DFT-PBE gives TaNb3N4 [Pmm2] (-1.5% uniaxial strain along [010]) a mean atomic volume of 11 Å³/atom.
r2SCAN+D3(BJ) predicts that BiSb3Se4Te2 [Pm] (+2.4% biaxial strain in the (001) plane) has a mean atomic volume of 30 Å³/atom.
DFT (LDA) gives ordered Hf0.5Zr0.5C [R-3m] (-2% biaxial strain in the (0001) plane) a mean atomic volume of 12 Å³/atom.
DFT-PBE gives ruthenium palladium nickel silicide (RuPd2NiSi4) [Pm] a mean atomic volume of 14 Å³/atom.
DFT (LDA) predicts that NiPdGe2 [Pmn21] (-3% biaxial strain in the (001) plane) has a mean atomic volume of 14 Å³/atom.
SevenNet-l3i5 (machine-learned potential) gives ordered Sn0.75Si0.25O2 [Cmmm] (at 5 GPa) a mean atomic volume of 11 Å³/atom.
MACE-MPA-0 (machine-learned potential) gives orthorhombic potassium niobate (started as Pm) a mean atomic volume of 14 Å³/atom. In the lab, it shows a volume of 12.94 Å³/atom (diffraction).
vdW-DF-cx predicts that FeB-type titanium monosilicide has a mean atomic volume of 15 Å³/atom.
DFT (LDA) gives lead niobium titanium oxide (Pb2NbTiO6) [P4/mmm] a mean atomic volume of 12 Å³/atom.
r2SCAN+rVV10 gives ScPbPI2 [P-6m2] a mean atomic volume of 39 Å³/atom.
non-SCC DFTB (tight binding) predicts that high tridymite (silica) (-1.6% biaxial strain in the (10-10) plane) has a mean atomic volume of 16 Å³/atom. In experiments on unstrained SiO2 (P63/mmc), the volume is 15.23 Å³/atom (diffraction).
DFT-PBEsol gives GeSiCSn [R3m] a mean atomic volume of 18 Å³/atom.
DFT-PBEsol gives Sr2HfPbO6 [P4/mmm] a mean atomic volume of 14 Å³/atom.
MACE-MPA-0 (machine-learned potential) gives cadmium telluride (CdTe) (+1.6% uniaxial strain along [001]) a mean atomic volume of 37 Å³/atom. As measured, unstrained CdTe (F-43m) has a volume of 34.01 Å³/atom (diffraction).
DFT (LDA) predicts that InB3N2P2 [P-6m2] has a mean atomic volume of 14 Å³/atom.
PET-OMat-S (machine-learned potential) predicts that lanthanum palladium antimonide (LaPdSb2) [P4/nmm] has a mean atomic volume of 26 Å³/atom.